| compound | symmetry | functional | V/N [Å³ per atom] | experiment |
|---|---|---|---|---|
| ordered In0.25Al0.25Ga0.5As0.25P0.25Sb0.5 | Cm | GGA-PBEsol | 26.2 | - |
| InAlAsBi | Cm | r2SCAN+rVV10 | 29.9 | - |
| GeSi5 | I-4m2 | PET-OMat-S (machine-learned potential) | 20.9 | - |
| SrZn2Si2 | Imm2 | GGA-PBE | 19.6 | - |
| Ni2In3 | P-3m1 | DFT-LDA | 16.8 | volume 17.65 Å³/atom (diffraction) |
| CdZn2Se3 | P3m1 | DFT-LDA | 23.2 | - |
| β-Mg2P2O7 | C2/m | MACE-MPA-0 (machine-learned potential) | 11.0 | volume 10.69 Å³/atom (diffraction) |
| Sc3AlO6 | R3 | MACE-MPA-0 (machine-learned potential) | 11.1 | - |
| hexagonal close-packed Zr | - | PET-MAD-S 1.6 (machine-learned potential) | 23.6 | volume 23.28 Å³/atom (diffraction) |
| Lu2VAsO8 | I-4m2 | PET-OMat-S (machine-learned potential) | 12.9 | - |
| mitrofanovite Pt3Te4 | R-3m | GGA-PBE | 24.7 | volume 23.21 Å³/atom (diffraction) |
| PdTe2 | Pa-3 | GGA-PBE | 24.9 | PdTe2 (P-3m1): volume 23.90 Å³/atom (113 K, diffraction) |
| HfSTe | P-1 | r2SCAN+D3(BJ) | 26.8 | - |
| CoAuPb4 | I422 | DFT-LDA | 22.2 | - |
| ordered InP0.8Sb0.2 | R3m | PET-OMat-S+D3(BJ) (machine-learned potential) | 27.3 | - |
| Ag6SbAsO8 | P23 | SevenNet-0 (machine-learned potential) | 15.6 | - |
| corundum-type Ga2O3 | - | MACE-MPA-0 (machine-learned potential) | 10.0 | Ga2O3 (C2/m): volume 10.44 Å³/atom (273 K, diffraction) |
| NaAlO2 | Pna2_1 | GGA-PBE | 12.8 | - |
| TiO2 | Pnma | PET-MAD-S 1.6 (machine-learned potential) | 16.0 | TiO2 (P42/mnm): volume 10.41 Å³/atom (diffraction) |
| ordered In0.5Al0.5N | P3m1 | GGA-PBEsol | 12.9 | - |
| HfZr3Se7S | C2 | GFN1-xTB (tight binding) | 25.9 | - |
| ZnSiN2 | P3m1 | PET-OMat-S (machine-learned potential) | 10.8 | - |
| ordered In0.8Al0.2P0.4As0.6 | I-4m2 | GGA-PBEsol | 25.9 | - |
| Ni2Cu5 | R-3m | GGA-PBE | 11.6 | - |